DFT results

Compound	Symmetry	System	Functional	Remark	Result	expt.
TaTi2Se6	C2/m, monoclinic	biaxially strained by -1.2% in the (001) plane	optB88-vdW	-	density of electronic states g(E) within roughly 0.2 eV on either side of the Fermi level 0.439 states/eV per atom	-
Cr3Pt12Al	P4/mmm, tetragonal	-	PET-OMat-S (machine-learned potential)	without LO-TO splitting	highest phonon wavenumber at q = 0 (without LO–TO splitting) 229 1/cm	-
C13P2	R-3m, rhombohedral	-	GGA-PBEsol	-	average volume per atom 7.1 Å3/atom	-
IrCuN4	Cmmm, orthorhombic	-	SevenNet-l3i5 (machine-learned potential)	-	polycrystalline shear modulus in the Voigt-Reuss-Hill approximation 65.25 GPa; polycrystalline Young's modulus (Hill) 172.9 GPa; Poisson's ratio (Voigt–Reuss–Hill average) 0.325; polycrystalline P-wave velocity 5.540 km/s; vt (polycrystal) 2.821 km/s; Debye temperature from elastic wave velocities 429.5 K	-
chromic chloride (CrCl3)	Pm-3m, cubic	-	LDA	not the ground state	density of electronic states g(E) within roughly 0.2 eV on either side of the Fermi level 1.316 states/eV per atom; average vF 1.615 10⁵ m/s; electron spin polarization in an energy window around EF 99.29 %; maximum atom-resolved spin moment 3.051 Bohr magnetons	CrCl3 (R-3): ordered moment = 2.86 μB (for Cr, at 5.5 K, by neutron diffraction, on a single crystal)
FeTi2BiO6	I4mm, tetragonal	at the lattice parameters of ScTi2BiO6	WC	-	density of electronic states g(E) within roughly 0.2 eV on either side of the Fermi level 0.580 states/eV per atom; electron spin polarization in an energy window around EF -20.88 %; maximum atom-resolved spin moment 3.473 Bohr magnetons	-
Sc6PBi5	C2/m, monoclinic	-	HSE06	doubtful: it includes the strain energy of another functional's geometry	formation enthalpy -0.96 eV/atom	-
Hf5Au3	P4/mmm, tetragonal	-	r²SCAN	-	incompressibility 145 GPa	-
YHf2Co3	P4/mmm, tetragonal	-	GGA-PBEsol	-	lattice parameter a 3.146 Å; c-axis lattice parameter 9.692 Å; theoretical density 10.78 g/cm3; average nearest-neighbor distance 2.684 Å	-
Sn2SiGeO8	I-4m2, tetragonal	-	r²SCAN	-	electron effective mass 0.25 m_e	-
SrRuFeO6	P-31c	-3% biaxial strain in the (0001) plane	r²SCAN	doubtful: two programs disagree under PBEsol	energy relative to the unstrained structure 19.16 meV atom⁻¹	-
In7GaN5Sb3	R3m, rhombohedral	-	r²SCAN+rVV10+SOC	-	calculated energy band gap 0.00 eV	-
CoNi	R-3m	-	WC	-	density of electronic states g(E) within roughly 0.2 eV on either side of the Fermi level 1.072 states/eV per atom; average vF 3.486 10⁵ m/s; electron spin polarization in an energy window around EF -70.14 %; maximum atom-resolved spin moment 1.657 Bohr magnetons	CoNi (alloy, Fm-3m): ordered moment = 1.8 μB (for Co, neutron diffuse scattering)
MnRhCoSi	F-43m, cubic	-	HSE06	doubtful: it includes the strain energy of another functional's geometry	formation enthalpy -0.69 eV/atom	-
C2Sb2O6S2	C2/c	at 6 GPa	rVV10	-	calculated energy band gap 1.34 eV	-
Gd4GeAsSe2	P2/m, monoclinic	-	PET-OMat-S (machine-learned potential)	-	polycrystalline shear modulus in the Voigt-Reuss-Hill approximation 36.95 GPa; polycrystalline Young's modulus (Hill) 92.12 GPa; Poisson's ratio (Voigt–Reuss–Hill average) 0.247; polycrystalline P-wave velocity 3.819 km/s; vt (polycrystal) 2.215 km/s; Debye temperature from elastic wave velocities 247.8 K	-
IrAg2CuAl4	P3m1, trigonal	-	vdW-DF-C09	doubtful: it includes the strain energy of another functional's geometry	formation enthalpy -0.29 eV/atom	-
PbSrInSbO6	F-43m	-	GGA-PBEsol	-	average volume per atom 13.6 Å3/atom	-
BaAuZn2Ge	I4mm, tetragonal	-	LDA	-	density of electronic states g(E) within roughly 0.2 eV on either side of the Fermi level 0.364 states/eV per atom	-
Ag6AsPS6	R3, rhombohedral	-	GGA-PBEsol	-	hole eff. mass (directional harmonic avg.) 0.510 m_e	-
Ag5Cu3	I4mm, tetragonal	-1% [100] uniaxial strain	GGA-PBEsol	-	density of electronic states g(E) within roughly 0.2 eV on either side of the Fermi level 0.253 states/eV per atom; energy relative to the unstrained structure 0.307 meV atom⁻¹; tension-positive uniaxial stress -0.790 GPa	-
SrAg2GeS4	Pmn21, orthorhombic	-	SCAN	doubtful: it includes the strain energy of another functional's geometry	formation enthalpy -0.83 eV/atom	-
Sr3Sb2O8	R-3m	-	GGA-PBEsol	doubtful: the cell is unstable against strain in DFT	C11 109.9 GPa; C12 45.44 GPa; C13 67.45 GPa; C33 217.5 GPa; C44 -31.75 GPa	-
thortveitite-type In2Ge2O7	C2/m	-3.6% biaxial strain in the (100) plane	TM	doubtful: the cell may not be fully relaxed	energy relative to the unstrained structure 20.91 meV atom⁻¹; mean in-plane stress (negative in compression) -5.741 GPa	-